Calculated properties

* BaTiO3 (space group Amm2), +3% uniaxial strain along [010]: PBEsol lattice parameter a 3.914 angstrom, unit cell dimension b 5.855 angstrom, cell parameter along the c axis 5.740 angstrom, D_calc 5.887 g cm⁻³, average nearest-neighbor distance ⟨d_NN⟩ 2.054 angstrom, smallest first-neighbour distance of titanium 1.853 angstrom; vs lab value: BaTiO3 (Amm2): a = 3.99, b = 5.669, c = 5.682 Å (diffraction, on the paper's own axes); unstrained BaTiO3 (phase not stated): density = 6.017 g/cm³ (annealed commercial powder, X-ray diffraction)
* 4H-germanium carbide, -2% equibiaxial strain in (0001): r2SCAN lattice parameter a 3.163 angstrom, cell parameter along the c axis 10.63 angstrom, D_calc 6.107 g cm⁻³, average nearest-neighbor distance ⟨d_NN⟩ 1.948 angstrom, smallest first-neighbour distance of carbon 1.947 angstrom, longest C–X distance (X = first-shell neighbor) 1.983 angstrom
* Cu6STe5 (space group Pmm2, No. 25), +1.5% equibiaxial strain in (001): PBE+D3(BJ) lattice parameter a 3.316 angstrom, unit cell dimension b 3.970 angstrom, cell parameter along the c axis 18.74 angstrom, D_calc 7.079 g cm⁻³, average nearest-neighbor distance ⟨d_NN⟩ 2.518 angstrom, smallest first-neighbour distance of copper 2.278 angstrom
* La2Ag4ZnGa (space group R-3m, No. 166): LDA lattice parameter a 4.994 angstrom, cell parameter along the c axis 22.91 angstrom, D_calc 8.498 g cm⁻³, average nearest-neighbor distance ⟨d_NN⟩ 2.765 angstrom